Crystal; Symmetry; Case; Method; Remark; Result; experiment
tetragonal Ge2NiYZn; I-4m2; -; WC; -; density of states within about 0.2 eV of the Fermi energy 0.231 states/eV per atom; -
tetragonal BMgN2Na; I-4m2; -; DFT (r2SCAN); -; "crystallographic density D_x 1.945 g cm⁻³; ⟨d_NN⟩ 1.691 Å; cell parameter a 4.071 Å; unit-cell parameter c 8.869 Å; mean Na-site bond distance (CN = 4) 2.217 Å"; -
triclinic MgSSeZn; P1; +2.4% equibiaxial strain in (001); DFT-PBEsol; -; ε_s 10.1; -
Al2RuPd; Fm-3m; on the lattice of Hf2RuPd; DFT-PBEsol; without LO-TO splitting; highest-frequency Γ mode without LO–TO splitting 196 cm^-1; -
Rb2MnI4; I4/mmm; -; PBEsol+SOC; -; total magnetic moment per atom 0.00 Bohr magnetons per atom; -
monoclinic AuSn; P21/m; -; DFT-PBEsol; -; bulk resistivity at room temperature 12.0 μΩ·cm; AuSn (P63/mmc): resistivity = 8 μΩ cm (298 K)
anosovite-type N5Ta3; -; +1.5% equibiaxial strain in (010); PET-OMAD-S (machine-learned potential); -; "energy relative to the unstrained structure 7.512 meV/atom; avg. in-plane stress (+ = tension) 6.136 GPa"; -
rhombohedral BNbSe; R-3m; -0.75% axial strain in the [1-100] direction; PBEsol+DMFT; -; "largest lasting magnetic moment of any d shell in the paramagnetic regime 0.000 Bohr magnetons; largest instantaneous d-shell magnetic moment 1.682 Bohr magnetons; quasiparticle mass renormalization 1.056"; -
NbPtGa; F-43m; -; DFT (r2SCAN); -; calculated min. direct gap 0.740 eV; -
hexagonal Al2PTi6; P-62m; -; DFT (r2SCAN); -; formation energy -0.62 eV/atom; -
HfVCN; P-6m2; on the lattice of HfNbCN; DFT-PBEsol; doubtful; "ab-plane electron-phonon resistivity at 300 K 51.96 μΩ·cm; phonon-limited resistivity along the c axis at 300 K 65.87 μΩ·cm; λ_e-ph 0.214; electron mean free path λ (300 K) 8.159 nm"; -
D022 TaPt3; I4/mmm; -; DFT (LDA); -; formation energy -0.73 eV/atom; -
InSiS3; P-31m; -; PET-MAD-S 1.6+D3(BJ) (machine-learned potential); -; formation energy -0.82 eV/atom; -
tetragonal AuKSe2; P4/mbm; -2% equibiaxial strain in (100); DFT-PBEsol; -; "energy relative to the unstrained structure 4.351 meV/atom; avg. in-plane stress (+ = tension) -1.308 GPa"; -
tetragonal AuCoPd2; P4/mmm; -; DFT-PBEsol; -; "C12 126.3 GPa; C13 171.3 GPa; C33 244.9 GPa; C44 86.57 GPa; highest spin magnetic moment among all atomic sites 2.054 Bohr magnetons; Voigt-Reuss-Hill Poisson ratio ν_VRH 0.351"; -
orthorhombic InLiSSe; I212121; -; SevenNet-l3i5 (machine-learned potential); -; formation energy -0.91 eV/atom; -
alpha-AgGaO2; -; +2% axial strain in the [11-20] direction; hybrid DFT (HSE06); -; "calculated min. direct gap 3.407 eV; energy relative to the unstrained structure 2.998 meV/atom; uniaxial tensile stress (negative in compression) 3.905 GPa"; unstrained AgGaO2 (Pna21): band gap = 2.19 eV (powder)
tetragonal FeMnRu4Ta2; I4/mmm; -; PET-OMat-S (machine-learned potential); -; Debye temperature from elastic constants 382.4 K; -
orthorhombic Ge3HfMn3Sc2; Amm2; -; DFT (r2SCAN); -; "density of states within about 0.4 eV of the Fermi energy 0.583 states/eV per atom; spin polarisation of the electronic states near the Fermi level -38.11 %; maximum phonon frequency at Γ (simulation cell) 249.9 cm^-1; highest spin magnetic moment among all atomic sites 3.714 Bohr magnetons; energy relative to the composition-weighted average of ScMnGe and HfMnGe in their P-62m forms 4.875 meV/atom"; -
trigonal Pt3Si3Ti2Zr; P3m1; (0001) plane strained biaxially by +2%, remaining dimensions unchanged; PBEsol0; -; calculated min. direct gap 2.832 eV; -
tetragonal Ir8PdPt; P4/m; -; LDA (VWN); -; density of states within about 0.4 eV of the Fermi energy 1.086 states/eV per atom; -
monoclinic Ga2MgSe2Te2; C2; -1% equibiaxial strain in (100); DFT-PBEsol; -; "energy relative to the unstrained structure 0.902 meV/atom; avg. in-plane stress (+ = tension) -0.522 GPa"; -
hexagonal YZn2; P-62m; -; hybrid DFT (HSE06); -; density of states within about 0.2 eV of the Fermi energy 0.498 states/eV per atom; -
monoclinic BeCd4MgSe2Te4; C2; +2% axial strain in the [010] direction; DFT (r2SCAN); -; "distance from Cd to its farthest first-shell neighbor 2.829 Å; mean transverse normal strain -0.754 %"; -